Simulation summary

| crystal | symmetry | system | theory | remark | result | experiment |
|---|---|---|---|---|---|---|
| CaPtGe | P21/c | - | r2SCAN+SOC | doubtful: it includes the strain energy of another functional's geometry | ΔEf -0.95 eV per atom | - |
| MgLa4Co | F-43m | nickel-on-cobalt substitution (Ni_{Co}), 1 in every 4 substituted | r²SCAN | - | average DOS within approximately ±0.4 eV of the Fermi level 1.062 states/eV per atom | - |
| CaRhF6 | R-3 | La substituting for Ca, 1 in 4 | r²SCAN | - | lattice parameter along the a axis 5.242 Å; mean dopant-site bond length (CN = 6) 2.346 Å; relative variation of the volume per atom 1.277 % | - |
| Sr3Au2Sn(110) surface | P4/mmm | 8.0 Å slab | GGA-PBEsol | doubtful | average DOS within approximately ±0.2 eV of the Fermi level 0.494 states/eV per atom | - |
| NaPbIrH6 | F-43m | - | B3PW91 | - | calculated max. energy gap near EF 3.372 eV; calculated HOMO-LUMO energy gap ΔEHL 3.372 eV | - |
| TiNbMnRu | - | (110) thin film, approximately 9 Å thick, with Co on the outermost Mn sites | GGA-PBEsol | - | average distance from each atom to its closest neighbor 2.533 Å; distance between the outermost atomic planes 6.553 Å; distance from a substituent to the closest unsubstituted atom of the slab 2.406 Å | - |
| ordered Cd0.2Zn0.8Se0.4Te0.6(010) surface | Cm | 4.2 Å slab | GGA-PBEsol | - | γ_surf 0.28 J/m^2 | - |
| Nb6MoRu(100) surface | I4/mmm | 9.1 Å slab | HSE | - | vacuum work function 4.41 eV | - |
| Ag2AuSn | P4/mmm | neutral tin vacancy (V_{Sn}), 32-atom supercell, elemental reference states | r²SCAN | - | formation energy E_f 0.58 eV | - |
| sodium hexachloromolybdate(III) (Na3MoCl6) | P-31c | neutral sodium vacancy (V_{Na}) (site 1 of 2), 40-site supercell | GGA-PBEsol | - | total magnetization of the cell 11 μ_B; maximum atom-resolved spin moment 2.151 μ_B | - |
| iron(II) niobate (FeNb2O6) | C2/m | - | r²SCAN | - | net spin moment 0.44 μ_B/atom | - |
| PbTe3(100) surface | P4/nmm | 11.2 Å slab | r²SCAN | - | average DOS within approximately ±0.2 eV of the Fermi level 0.301 states/eV per atom | - |
| In2Si2O7 | Fd-3m | Cu substituting for Si, 1 in 8 | HISS | - | calculated HOMO-LUMO energy gap ΔEHL 1.969 eV; total magnetization of the cell 1 μ_B; maximum atom-resolved spin moment 0.520 μ_B | - |
| LaZr8 | I4/mmm | - | PET-OMAD-S (machine-learned potential) | without LO-TO splitting | ω_max(Γ) 163 1/cm | - |
| tetragonal spinel GeCu2O4 | - | - | optPBE-vdW | not the ground state; doubtful: the moment doesn't fit the electron count, so bands are partly filled on this k-mesh | maximum atom-resolved spin moment 0.581 μ_B | ordered moment = 0.89 μB (for Cu, roughly, at 2 K, by neutron diffraction, on a powder) |
| ScAg2InO4 | P-3m1 | (10-10) surface, 14.0 Å film | GGA-PBEsol | - | electron affinity χ 4.75 eV | - |
| SrAsH | P21/m | - | r²SCAN | - | directionally averaged hole effective mass (harmonic mean) 0.294 m₀ | - |
| Zr3IrN | Cmcm | - | r2SCAN+SOC | - | average DOS within approximately ±0.4 eV of the Fermi level 0.538 states/eV per atom | - |
| La2Pt4Ga3Si | C222 | Hg substituting for Ga (5-fold site), 1 in 9 | optPBE-vdW | doubtful: it includes the strain energy of another functional's geometry | substitution energy 1.44 eV | - |
| CaCo3B2 | P6/mmm | neutral boron vacancy (V_{B}), 36-site supercell | r²SCAN | - | average outward relaxation of the first-neighbor shell around the defect 0.037 Å; largest host-atom relaxation distance 0.084 Å | - |
| scandium disilicide (ScSi2) | C2/c | hafnium-on-scandium substitution (Hf_{Sc}), 1 in every 16 substituted | GGA-PBEsol | - | substitution energy -0.32 eV | - |
| RuPt5 | P4/mmm | - | GGA-PBEsol | - | average DOS within approximately ±0.2 eV of the Fermi level 1.397 states/eV per atom | - |
| Pb2SO4F2(001) surface | C2/c | 12.3 Å slab | r²SCAN | - | ionization potential 6.04 eV | - |
| La2PdGa | P4/mmm | (110) surface, 12.9 Å film | GGA-PBEsol | - | vacuum work function 2.84 eV | - |